AlOCl in Pca21 by r2SCAN+D3(BJ) => computed lowest direct band-gap energy E_dir 4.841 eV
KZnSb in No. 187 by HSEsol => computed lowest direct band-gap energy E_dir 1.179 eV
Be2Zn3SSe4 in No. 119, (100) face, film 3.8 angstroms in thickness by r2SCAN+rVV10 => computed lowest direct band-gap energy E_dir 3.079 eV
AgBi2O3F in No. 11, (010) face, film 3.5 angstroms in thickness by HSEsol+SOC => computed lowest direct band-gap energy E_dir 3.722 eV
Sr2MgBi2 in Cmc21, (110) surface, 4.7 Å film by HSE06 => computed lowest direct band-gap energy E_dir 1.445 eV
Be2SeTe in No. 122, (110) face, film 11.4 angstroms in thickness by HSE03 => computed lowest direct band-gap energy E_dir 3.129 eV
SrScAgSSe2 in Cmcm, (110) surface, 7.7 Å film by HISS => computed lowest direct band-gap energy E_dir 3.079 eV
In2TeSe in P63mc, sheet, 1 layer by evGW0@r2SCAN => computed lowest direct band-gap energy E_dir 2.734 eV
monoclinic HfO2 in P21/c, (110) surface, 7.2 Å film by HSE06 => computed lowest direct band-gap energy E_dir 5.405 eV; vs experiment: bulk HfO2 (monoclinic, P21/c): smallest direct gap 5.61 eV (powder, 300 K, diffuse reflectance)
MgTiN2 in No. 166, (11-20) face, film 13.5 angstroms in thickness by r2SCAN+D3(BJ)-ATM => computed lowest direct band-gap energy E_dir 0.884 eV
W3Mo2S7Se3 in Cm, sheet, 1 layer by HSE06+D3(BJ) => computed lowest direct band-gap energy E_dir 2.144 eV, direction-averaged hole mass m_h (harmonic mean) 0.433 m_0
epsilon-indium monoselenide, nanosheet, 2 monolayers by HSE06@PBE => computed lowest direct band-gap energy E_dir 1.736 eV; vs experiment: InSe (P-6m2): optical gap 2.84 eV (film, 1 layer, 300 K, photoluminescence)